DFT results

formula; space group; case; method; remark; result; measured
ordered AlP0.5Sb0.5; No. 160; ε_biax = -2% in the (0001) plane; GGA-PBEsol; -; strain component in the direction normal to (0001) 1.104 %; -
Ni3TeO6; R3; -; GGA-PBE; -; "lattice constant a 5.143 Å; unit-cell edge length c 13.96 Å; ρ_calc 6.228 g/cm³; average nearest-neighbor distance 2.009 Å"; a = 5.11, c = 13.74 Å (trigonal (rhombohedral lattice), corundum-related, 300 K, hexagonal setting, X-ray diffraction)
Bi2Se3; -; sheet; GGA-PBE; -; "lattice constant a 4.178 Å; average nearest-neighbor distance 2.922 Å; height difference Δz between the highest and lowest atoms 7.041 Å"; -
ScNbInC; No. 187; -; GGA-PBEsol; -; E_f -0.6 eV/atom; -
CaZnFe4O8; No. 160; -; GGA-PBEsol; -; magnetization M 0.6 μB per atom; -
B4 MgS; -; -; PET-OMAD-S (machine-learned potential); -; cell volume per atom 23 Å3/atom; MgS (Fm-3m): volume 17.61 Å³/atom (diffraction)
GePb3C3Sn; No. 160; -; PET-OMAD-S (machine-learned potential); -; cell volume per atom 20 Å3/atom; -
HfZrO4; P-4m2; +1.2% biaxial strain in the (100) plane; GGA-PBE; -; "elastic strain energy 2.227 meV/atom; direction-averaged in-plane stress σip (positive for tension) 2.704 GPa"; -
Ni; No. 229; -; revPBE; -; "electronic density of states near the Fermi level (within about 0.2 eV) 1.666 states/eV per atom; mean Fermi velocity ⟨vF⟩ 2.637 10⁵ m/s; spin polarization around the Fermi energy -69.75 %; largest on-site spin moment 0.558 μB"; Ni (fcc, Fm-3m): ordered moment 0.6 μB (for Ni, 0 K, neutron diffraction)
Fe2PdNi; P4/mmm; -1.5% biaxial strain in the (001) plane; vdW-DF-C09; -; "electronic density of states near the Fermi level (within about 0.2 eV) 0.607 states/eV per atom; spin polarization around the Fermi energy -43.67 %; largest on-site spin moment 2.749 μB"; -
Y2CoAl8; No. 123; under 10 GPa; GGA-PBE; -; electronic density of states near the Fermi level (within about 0.4 eV) 0.299 states/eV per atom; -
ZrSSe; C2; -; DFT-LDA; -; cell volume per atom 23 Å3/atom; -
HfZrAl; Ima2; -; GGA-PBE; -; electronic density of states near the Fermi level (within about 0.2 eV) 1.030 states/eV per atom; -
VMoN2; No. 164; ε_biax = -2.4% in the (0001) plane; GGA-PBEsol; -; cell volume per atom 9 Å3/atom; -
WSeTe; -; two-dimensional crystal, strained +2.4% along both in-plane axes; rev-vdW-DF2; -; "elastic strain energy 14.51 meV/atom; average in-plane stress (tensile positive) 2.731 N/m"; -
In2GaSb3; P3m1; -; GGA-PBE; -; bulk modulus 39 GPa; -
CdHg5Te6; No. 6; -; PET-OMat-S (machine-learned potential); without LO-TO splitting; highest optical phonon frequency at Γ 135 cm⁻¹; -
Cd3ZnS4; P-43m; -; HSE06@PBE; -; calculated VBM–CBM gap 2.3 eV; -
ScBiO3; No. 155; -; r²SCAN; -; E_f -2.4 eV/atom; -
Ru2PtNiSi8; No. 160; -; GGA-PBE; -; electronic density of states near the Fermi level (within about 0.4 eV) 0.364 states/eV per atom; -
KLaRu2S6; P4/mmm; -; vdW-DF-cx; doubtful: it includes the strain energy of another functional's geometry; E_f -1.0 eV/atom; -
LaYO3; P3m1; +1.5% uniaxial strain along [0001], other dimensions held; HSE; -; calculated direct band gap 5.973 eV; -
ScBiFe2O6; R3; -4.5% biaxial strain in the (0001) plane, other dimensions held; DFT-LDA; -; "electronic density of states near the Fermi level (within about 0.2 eV) 0.600 states/eV per atom; spin polarization around the Fermi energy -85.16 %; largest on-site spin moment 0.890 μB; elastic strain energy 37.75 meV/atom; direction-averaged in-plane stress σip (positive for tension) -18.12 GPa"; -
NbReS4; -; two-dimensional crystal; GGA-PBEsol; -; ionization energy 5.8 eV; -
CsInP2S6; No. 44; -; GGA-PBE; doubtful: it includes the strain energy of another functional's geometry; E_f -0.5 eV/atom; -
Ni3Cu5; Cm; -; MACE-MPA-0 (machine-learned potential); -; cell volume per atom 12 Å3/atom; -
ordered Ta0.5Nb0.5N; No. 174; ε_biax = -0.5% in the (0001) plane; MACE-MPA-0 (machine-learned potential); -; cell volume per atom 11 Å3/atom; -
quaternary Heusler VMnCoAl; F-43m; -; GGA-PBE; -; lowest optical phonon frequency at Γ (imaginary shown as negative) 226.8 cm⁻¹; -
MnSnCl6; R3; +3% biaxial strain in the (0001) plane; rev-vdW-DF2; -; magnetization M 0.6 μB per atom; -
WMo3S4Se4; Pm; -; PBE+D3(BJ); -; "min. Se–1NN distance 2.522 Å; distance from selenium to the furthest atom in its first coordination sphere 2.534 Å"; -
La2MoN2O2; No. 187; under 5 GPa; revPBE; doubtful; "electronic density of states near the Fermi level (within about 0.2 eV) 0.236 states/eV per atom; spin polarization around the Fermi energy -40.63 %; largest on-site spin moment 0.943 μB"; -
VCl3; -; two-dimensional crystal; GGA-PBE; -; largest on-site spin moment 1.911 μB; -